DFT results

PW91 predicts that the orthorhombic C<sub>3</sub>PbSi<sub>2</sub>(100) surface in No. 44 (6.5 Å film) has a calculated minimum direct band gap of 0.589 eV.

HSE06 predicts that the (11-20) surface of MgZn3O4 in P3m1 (8.1 Å film) has a calculated minimum direct band gap of 3.342 eV. Measurements on Mg0.25Zn0.75O (alloy, wurtzite, P63mc) find a band gap of 3.8 eV (film, 300 K, optical absorption).

HSE06@PBE predicts that herzenbergite (SSn) (remark: doubtful: the k-points may have missed a band edge, or a crossing of bands) has a calculated minimum direct band gap of 1.532 eV. Experimentally, it has a smallest direct gap of 1.3 eV (orthorhombic).

HSEsol predicts that the (010) face of monoclinic indium telluride (InTe) in No. 12 (8.8 Å film) has a calculated minimum direct band gap of 1.144 eV. In the lab, bulk InTe (tetragonal TlSe-type, I4/mcm) shows a band gap of 0.4 eV (77 K, scanning tunnelling spectroscopy).